orthorhombic CeRu2B2 (Fddd, orthorhombic)
functional: r²SCAN
average volume per atom: 14.6 Å³ per atom
observed: CeRu2B2 (F222): volume = 14.73 Å³/atom (diffraction)

tetragonal Li2BaGeSe4 (I-42m, tetragonal)
functional: PBE
average volume per atom: 26.3 Å³ per atom